First-principles data

## antifluorite K2ReCl6, [001] axis strained uniaxially by +3%
MS2 results
remark: not the ground state
largest single-site spin moment (m_max): 2.244 Bohr magnetons
lab value: unstrained K2ReCl6 (Fm-3m): ordered moment = 2.7 μB (for Re, neutron diffraction)

## Na3PuO4 (space group Fmmm), +2.4% biaxial strain parallel to (001)
r2SCAN meta-GGA results
largest single-site spin moment (m_max): 3.443 Bohr magnetons

## Mn3TeO8 (space group P2)
HSE06 hybrid DFT results
largest single-site spin moment (m_max): 3.803 Bohr magnetons

## Cr2AgS4 (space group Fd-3m), ferromagnetic alignment
HSE06 hybrid DFT results
largest single-site spin moment (m_max): 3.022 Bohr magnetons

## C4H12CuN2O4 (space group P21/c), at a pressure of 1 GPa
rVV10 results
largest single-site spin moment (m_max): 0.583 Bohr magnetons

## BaBe2NiB2O6F2 (space group P-3)
HSE06 hybrid DFT results
largest single-site spin moment (m_max): 1.750 Bohr magnetons

## CuMoO4-III, +1% biaxial strain parallel to (001)
r2SCAN meta-GGA results
largest single-site spin moment (m_max): 0.667 Bohr magnetons
strain energy: 1.186 meV/atom
half-trace of the in-plane stress tensor (compression negative): 1.868 GPa

## C7H7Cl2CuN7 (space group P-1)
HSE06+D3(BJ) results
largest single-site spin moment (m_max): 0.693 Bohr magnetons

## La3FeInS7 (space group P63)
DFT (PBEsol) results
remark: not the ground state
largest single-site spin moment (m_max): 3.216 Bohr magnetons

## Pu2O2S (space group P-3m1), [0001] axis strained uniaxially by +1.6%
WC results
largest single-site spin moment (m_max): 4.585 Bohr magnetons

## VOBr2 (space group Immm), spins alternating (110) planes
HSE06+D3(BJ) results
largest single-site spin moment (m_max): 1.032 Bohr magnetons

## O (space group P41212), at 6 GPa
LC-ωPBE results
largest single-site spin moment (m_max): 0.828 Bohr magnetons

## alpha-MnSO4, -3.6% biaxial strain parallel to (001)
PBEsol+U results
largest single-site spin moment (m_max): 4.699 Bohr magnetons
lab value: unstrained MnSO4 (orthorhombic, Cmcm): ordered moment = 4.8 μB (for Mn, 4.2 K)

## RuAgF6 (space group P-31c)
DFT (PBEsol) results
largest single-site spin moment (m_max): 1.664 Bohr magnetons

## BaFeSeO6 (space group C2), up-down-up-down spin configuration
r2SCAN meta-GGA results
largest single-site spin moment (m_max): 1.765 Bohr magnetons
energy difference E − E(ferromagnetic start): 7.657 meV per Fe atom

## double perovskite LiLa2RuO6
r2SCAN+rVV10 results
largest single-site spin moment (m_max): 2.013 Bohr magnetons
median energy of optical transitions: 6.660 eV
lab value: ordered moment = 2.2 μB (powder, for Ru, neutron diffraction)